According to hybrid DFT (HSE06), GaLaO4Sr (space group I4mm, No. 107) has a calculated smallest direct gap of 5.064 eV.
According to rVV10, a sheet of CdBr2 (space group P63mc) (4 layers) has a calculated smallest direct gap of 2.535 eV. Measurements on bulk CdBr2 (R-3m) find a band gap of 4.47 eV.
At the HSE06+D3 level, a two-dimensional (2D) nanosheet of Mo2Nb2O11 (space group R-3m, No. 166) (number of layers: 1) shows a calculated smallest direct gap of 3.725 eV.
According to hybrid DFT (HSE06), the (0 0 1) facet of InNaO6Si2 pyroxene (7.7 Å thick film) has a calculated smallest direct gap of 2.798 eV.
According to hybrid DFT (HSE06), the (1 0 0) facet of AlB2N2P (space group I-4m2, No. 119) (8.9 Å thick film) has a calculated smallest direct gap of 1.886 eV.
At the hybrid DFT (HSE06) level, the (11-20) facet of HgSe2Te3Zn4 (space group R3m, No. 160) (6.3 Å thick film) shows a calculated smallest direct gap of 2.303 eV.
At the HISS+SOC level, F8Ga2Ti (space group C2/m, No. 12) shows a calculated smallest direct gap of 3.926 eV and a hole mass (harmonic mean over directions) of 1.310 m_e.
According to HSE12s, a thin film exposing the (001) face of AuCsTe (t ≈ 14 Å, outermost Cs atoms replaced with Rb) has a calculated smallest direct gap of 1.803 eV.
At the hybrid DFT (HSE06) level, the (11-20) facet of BiNSr3 (space group P6_3/mmc, No. 194) (7.2 Å thick film) shows a calculated smallest direct gap of 0.156 eV. Measurements on bulk BiNSr3 (Pm-3m) find a band gap of 0.89 eV (powder, diffuse reflectance).
According to hybrid DFT (HSE06), a thin film exposing the (001) face of AsRhTe (t ≈ 12 Å, outermost As atoms replaced with Sb) has a calculated smallest direct gap of 0.682 eV.
At the hybrid DFT (HSE06) level, the (11-20) facet of AcNaPo2 (space group R-3m, No. 166) (4.8 Å thick film) shows a calculated smallest direct gap of 2.575 eV.
At the optB88-vdW level, the (100) surface of Li3NbO4 (space group I4/mmm) (4.1 Å film) shows a calculated smallest direct gap of 3.772 eV.
At the PBEsol+D3 level, the (1 0 0) facet of ordered Cd0.6Hg0.4Te (space group Imm2, No. 44) (9.2 Å thick film) shows a calculated smallest direct gap of 1.236 eV.
According to HSE06+D3(BJ), a sheet of In2Ga4Te3S3 (space group Cm) (2 layers) has a calculated smallest direct gap of 1.791 eV and a hole mass (harmonic mean over directions) of 0.278 m_e.
According to GW (G0W0 from r²SCAN), Ba2PSbSn (space group P2_1/m, No. 11) has a calculated smallest direct gap of 0.924 eV.
At the HISS level, the (11-20) facet of ordered CdS0.4Se0.6 (space group R3m, No. 160) (8.5 Å thick film) shows a calculated smallest direct gap of 2.734 eV.
According to hybrid DFT (HSE06), the (10-10) facet of SrTe (space group P6_3/mmc, No. 194) (11.9 Å thick film) has a calculated smallest direct gap of 2.615 eV. In experiments on bulk SrTe (Fm-3m), the smallest direct gap is 3.6 eV (optical spectroscopy).
At the HISS+SOC level, a two-dimensional (2D) nanosheet of Bi2OS2 (space group C2/m, No. 12) (2-layer-thick film) shows a calculated smallest direct gap of 2.271 eV and a hole mass (harmonic mean over directions) of 1.489 m_e. As measured, Bi2OS2 (P4/nmm) has an optical gap of 0.99 eV (from a Tauc plot that assumes a direct transition, at an unstated temperature, by diffuse reflectance, on a powder).
At the r²SCAN+D3(BJ)-ATM level, BeCdSe2 (space group Pmc2_1, No. 26) shows a calculated smallest direct gap of 2.097 eV.
At the HSEsol level, the (0 1 0) facet of Hg2S3Zn (space group Cmc2_1, No. 36) (3.5 Å thick film) shows a calculated smallest direct gap of 2.270 eV.
According to hybrid DFT (HSE06), the (1 0 0) facet of Al2InP2Sb (space group Imm2, No. 44) (12.3 Å thick film) has a calculated smallest direct gap of 1.671 eV.
At the hybrid DFT (HSE06) level, the (0 1 0) facet of AsCdCs2H (space group P2_1/m, No. 11) (6.7 Å thick film) shows a calculated smallest direct gap of 1.241 eV.
At the r²SCAN+rVV10 level, FeP4 (space group C222_1, No. 20) shows a calculated smallest direct gap of 1.339 eV. Measurements on FeP4 (monoclinic, P21/c) find a band gap of 0.32 eV (300 K, thermal gap, twice the resistivity activation energy, resistivity vs temperature).
At the HISS level, the (0 1 0) facet of Bi2SeTe2 (space group P2_1/m, No. 11) (8.7 Å thick film) shows a calculated smallest direct gap of 1.331 eV. Measurements on bulk Bi2SeTe2 (kawazulite, rhombohedral tetradymite-type, R-3m) find a band gap of 0.3 eV (single crystal, 295 K, infrared reflectance with Kramers-Kronig analysis).